Simulation summary

## tetragonal BaSc2O2 (I4/mmm, #139)
HSE06 results
atomic volume: 24 Å³ per atom

## trigonal PtAgCu (P3m1, #156)
EAM (force field) results
atomic volume: 14 Å³ per atom

## ScZrSnC (P-3m1)
r2SCAN+SOC results
atomic volume: 18 Å³ per atom

## rhombohedral InAlS3 (R3c, #161)
r2SCAN results
atomic volume: 20 Å³ per atom

## Ti2WIn (P4/mmm), +3% uniaxial strain along [110]
TM results
atomic volume: 17 Å³ per atom

## monoclinic ordered In0.5Ga0.25Al0.25P (Cm, #8)
HSE06 results
atomic volume: 23 Å³ per atom

## hexagonal ScSe (P-6m2, #187)
SOGGA results
atomic volume: 20 Å³ per atom
measured: ScSe (Fm-3m): volume = 20.09 Å³/atom (diffraction)

## B2CSe (I-42d)
PBEsol results
atomic volume: 10 Å³ per atom